Formula, Space group, System, Theory, Remark, Atomic volume [Å³/atom], observed
Mo6RhAg, Pm-3, -, HSE06 hybrid DFT, -, 15.3, -
LaRh2Pd4, I4/mmm, -, r2SCAN+SOC, -, 17.1, -
MgZnO2, P-4m2, -, DFT-LDA, -, 11.3, -
InGa3Al2P6, Cm, -, r2SCAN meta-GGA, -, 21.2, -
monoclinic Pt3Si, -, -, PET-MAD-S 1.6 (machine-learned potential), -, 15.0, -
GaVO4 (gallium orthovanadate), I-4, -, PET-MAD-S 1.6 (machine-learned potential), -, 19.3, -
BiSbSTe2, Cm, -, rVV10, -, 32.0, -
ordered Cd0.5Hg0.25Zn0.25Se0.75S0.25, Pmm2, under biaxial strain of +2.4% in the (001) plane, HSE06 hybrid DFT, -, 27.0, -
Mn2CdSi, P4/mmm, -, optPBE-vdW, -, 14.2, -
Cd3HgZn2Te6, P3m1, pressure: 1.5 GPa, vdW-DF-C09, -, 31.7, -
NbNi, P4/mmm, -, SOGGA11, -, 14.6, -
Al2TeSBr2, P-1, -, r2SCAN+D4, -, 30.0, -
Ta3Cu2, I4/mmm, -, r2SCAN meta-GGA, -, 15.6, -
TiIrGeSi, Cmmm, -, HSE06 hybrid DFT, doubtful: it relaxed to a cell whose proportions differ from the given one's by over 8%, 14.3, -
SnPtO4, I41md, -, r2SCAN-L, -, 11.7, -
SrCu3S2O2, Amm2, -, r2SCAN+D3(BJ)-ATM, -, 17.0, -
CrIr3, Pm-3m, [111] axis strained uniaxially by +3%, GGA-PBEsol, -, 13.8, -
Ga6As5N, P31m, -, HSE06 hybrid DFT, -, 20.5, -
ordered Ga0.75Al0.25P0.25Sb0.75, R3m, -, MACE-MPA-0 (machine-learned potential), -, 27.5, -
RuPt, P4/mmm, -, r2SCAN meta-GGA, -, 14.4, -
ordered Mg0.25Zn0.75S0.5Se0.5, Amm2, -, PET-OMAD-S (machine-learned potential), -, 21.6, -
ScNiMg, P-62m, -, r2SCAN meta-GGA, -, 17.5, -
NaPt2Se3, R-3m, -, GGA-PBEsol, -, 22.7, -
NbAs (niobium monoarsenide), P-6m2, -, r2SCAN meta-GGA, -, 17.6, NbAs (I41md): volume 17.39 Å³/atom (diffraction)
Hf2InS, R3m, -, r2SCAN meta-GGA, -, 19.9, -
LiBa2AgAs2, P-6m2, -, PET-OMAD-S+D3(BJ) (machine-learned potential), -, 25.2, -
MgAg2Al2, C2/m, -, EAM (force field), doubtful: it relaxed to a cell whose proportions differ from the given one's by over 8%, 18.3, -
8H-carborundum, -, -, r2SCAN+D4, -, 10.3, "volume 10.34 Å³/atom (8-layer polytype, diffraction)"
cristobalite-type PNO, I2_12_12_1, under biaxial strain of +1% in the (010) plane, PET-MAD-S 1.6 (machine-learned potential), -, 12.7, -
TeO3, R-3c, +2.4% biaxial strain in the (0001) plane, DFT-LDA, -, 11.5, unstrained TeO3 (R-3c): volume 11.35 Å³/atom (diffraction)
SbOF (antimony(III) oxide fluoride), P2_1, -, SevenNet-l3i5+D3(BJ) (machine-learned potential), -, 16.5, SbOF (Pnma): volume 16.62 Å³/atom (diffraction)
ordered Sn0.5Ge0.25Si0.25, R3m, under biaxial strain of +1.5% in the (0001) plane, r2SCAN meta-GGA, -, 28.6, -